Calculated properties

cubic Ag2O in Pn-3m
functional: r2SCAN
V/N: 17.9 A^3/atom
expt.: volume 17.50 Å³/atom (diffraction)

zinc-blende InSb in F-43m
functional: PBEsol
V/N: 34.7 A^3/atom
expt.: volume 33.98 Å³/atom (diffraction)

ZnCdTiSnO6 in R3
functional: LDA
conduction-band effective mass: 0.38 m0

ZrRuO4 in Cmmm, Bi substituting for Ru, 1 in 4
functional: PBE
lattice parameter a: 6.818 Å
b-axis length: 6.826 Å
lattice parameter c: 3.252 Å
mean dopant-site bond length (CN = 6): 2.241 Å
ΔV_atom/V_atom: 5.045 %

Ga2AlSb3 in P3m1, (11-20) surface, 6.5 Å film
functional: r2SCAN
remark: doubtful: the gap is so narrow that the bands may be crossed or inverted
calculated direct gap Eg,dir: 0.523 eV

Ga-I
functional: CHGNet 0.3.0 (machine-learned potential)
remark: doubtful: it relaxed to a cell whose proportions differ from the given one's by over 8%
V/N: 20.6 A^3/atom
expt.: volume 19.47 Å³/atom (diffraction)

In2AlAs3 in Imm2
functional: PET-MAD-S 1.6 (machine-learned potential)
V/N: 26.4 A^3/atom

Pt2Ni3Cu, slab model of the (001) surface, t_film ≈ 12 Å, surface ∥ parent {101}_tet, Ir replacing the outermost Ni
functional: LDA
remark: doubtful
magnetization M: 0.20 Bohr magnetons per atom

SnGeBi4Te8 in C2/m, sheet, 1 layer
functional: HSE06@PBE
electron affinity χ: 4.08 eV

CsRbSnBr3I3 in C2
functional: PBEsol
formation energy from the elements: -1.23 eV atom⁻¹

LaS in I4/mmm
functional: r2SCAN+D3(BJ)-ATM
V/N: 25.2 A^3/atom
expt.: LaS (Fm-3m): volume 25.08 Å³/atom (diffraction)

HfTaC2(11-20) surface in R-3m, film 9.7 angstroms in thickness
functional: rev-vdW-DF2
remark: doubtful: it includes the strain energy of another functional's geometry
surface formation energy: 3.92 J/m^2

Ge5Si in Cm, indium on the silicon site, +1.5% (11-20) biaxial strain ({110} of the parent cubic lattice), 1 out of 4 replaced
functional: LDA
remark: doubtful: it includes the strain energy of another functional's geometry
substitutional energy: 0.41 eV

ZrSSe in P3m1, sheet, 2 layers
functional: HSE06@PBE
remark: doubtful
electron affinity χ: 4.85 eV

HfZrO4 in Pmmn, (100) surface, 5.4 Å film
functional: PET-OMat-S (machine-learned potential)
surface formation energy: 1.67 J/m^2

Mg3NP(100) surface in Pnma, film 11.8 angstroms in thickness
functional: PBE
surface formation energy: 1.04 J/m^2

InW3 in Fm-3m
functional: PET-OMat-S (machine-learned potential)
bulk modulus B: 224 GPa

FeCoPt2 in Pmmm
functional: MACE-MPA-0 (machine-learned potential)
formation energy from the elements: -0.17 eV atom⁻¹

Na3HF2 in C2/m, (100) surface, 10.0 Å film
functional: PW91
electron affinity χ: 1.04 eV

Sc2InAlN4 in P3m1, neutral N vacancy (next to 1 Al and 3 Sc), 32-atom cell
functional: PBEsol
remark: doubtful
total spin moment ms of the cell: 0.333 μB
largest atomic spin magnetic moment: 0.047 μB

In6Se5S in Cm
functional: vdW-DF-cx
conduction-band effective mass: 0.09 m0

TaS2 in R-3m, isolated sheet, N = 2 layers
functional: r2SCAN+D3(BJ)
work function φ: 5.11 eV
expt.: TaS2 (P63/mmc): work function 5.6 eV

MgCdSe2(11-20) surface in P3m1, film 4.3 angstroms in thickness
functional: AM05
electron affinity χ: 3.34 eV

HfTa2C3 in Immm
functional: PET-OMat-S (machine-learned potential)
formation energy from the elements: -0.79 eV atom⁻¹